MgIrSn [F-43m] | r2SCAN | formation energy -0.40 eV/atom
UPt2 [Cmcm] | r2SCAN | formation energy -0.92 eV/atom
PuS [R-3m] | r2SCAN | formation energy -2.18 eV/atom [experiment: PuS (Fm-3m): formation enthalpy -105 kcal/mol, or -2.2766 eV/atom (298 K)]
IF5 [Cm] | vdW-DF-cx | formation energy -1.64 eV/atom
TiPt8 [I4/mmm] | r2SCAN | formation energy -0.49 eV/atom
CaLaTeI3 [P2_1/m] | r2SCAN+rVV10 | formation energy -1.81 eV/atom
KCl | r2SCAN+rVV10 | formation energy -2.29 eV/atom [experiment: formation enthalpy -435 kJ/mol (298 K)]
Cu2SiSe3 [C2] | r2SCAN+rVV10 | formation energy -0.33 eV/atom
Rh2AlH2 [I4/mmm] | PBE | formation energy -0.41 eV/atom
HfOsSi [P-62m] | r2SCAN | formation energy -0.90 eV/atom
Na2Sn(OH)6 [R-3] | r2SCAN+rVV10 | formation energy -1.46 eV/atom
Y2PBr2 [P-3m1] | vdW-DF3-opt2 | formation energy -1.86 eV/atom
Rb2NaAgH4 [I-4] | r2SCAN | formation energy -0.17 eV/atom
NaHoCl4 [P-1] | r2SCAN+rVV10 | formation energy -2.52 eV/atom
Bi4V2O11 [Cm] | r2SCAN | formation energy -1.87 eV/atom
NiPdO4 [P2/m] | r2SCAN+rVV10 | formation energy -0.66 eV/atom
YAuTe2 [P-42_1m] | r2SCAN+rVV10 | formation energy -1.01 eV/atom
Ca2Ga2Se2S3 [P-3m1] | optB86b-vdW | formation energy -1.35 eV/atom
SnTeO5 [P2_1/c] | r2SCAN+rVV10 | formation energy -1.35 eV/atom
BaRh2 [P6/mmm] | PBE | formation energy 0.02 eV/atom
TbNi3B2 [P6/mmm] | r2SCAN | formation energy -0.46 eV/atom
CsCl-type IrGa [Pm-3m] | PBE | formation energy -0.36 eV/atom [experiment: formation enthalpy -86.6 kJ/mol (298 K, direct synthesis calorimetry)]
Ta3Sb [Pm-3n] | r2SCAN+rVV10 | formation energy -0.19 eV/atom
Ca3V2O8 [C2/c] | r2SCAN | formation energy -3.10 eV/atom [experiment: Ca3V2O8 (R3c): formation enthalpy -3782.5 kJ/mol (298 K)]
Ac4Rh6Pd7 [Im-3m] | r2SCAN | formation energy -0.47 eV/atom
Ti5(CN2)HeN5 [P4/mmm], spin-restricted | r2SCAN | formation energy -1.27 eV/atom
LaIn [I4/mmm] | r2SCAN | formation energy -0.66 eV/atom
LaThTc3Os [C2/m] | PBE | formation energy -0.07 eV/atom
Ni5Al [P2/m] | r2SCAN | formation energy -0.21 eV/atom
Al2TeSe [P3m1] | rev-vdW-DF2 | formation energy -0.53 eV/atom
Cs4LiSiO4 [P-4] | PBE | formation energy -1.84 eV/atom
BaMgGe [P4/nmm] | r2SCAN | formation energy -0.64 eV/atom